Simulation summary

## niobium manganese phosphide NbMnP (Pnma)
r2SCAN results
density of states within about 0.4 eV of the Fermi energy: 0.669 states/eV per atom
spin polarisation near the Fermi level: -19.08 %
largest on-site spin moment: 1.858 Bohr magnetons
observed: ordered moment 1.2 μB (for Mn)

## CoNiSi4 (P4/mmm), Fe substituting for Co, 1 in 4
AM05 results
density of states within about 0.4 eV of the Fermi energy: 0.242 states/eV per atom

## MoN (molybdenum mononitride) (P6₃/mmc), neutral Oᵢ center, supercell of 32 atoms
PBEsol results
density of states within about 0.4 eV of the Fermi energy: 0.364 states/eV per atom

## lead titanium vanadium oxide Pb₂TiVO₆ (P4/mmm)
WC results
density of states within about 0.4 eV of the Fermi energy: 0.259 states/eV per atom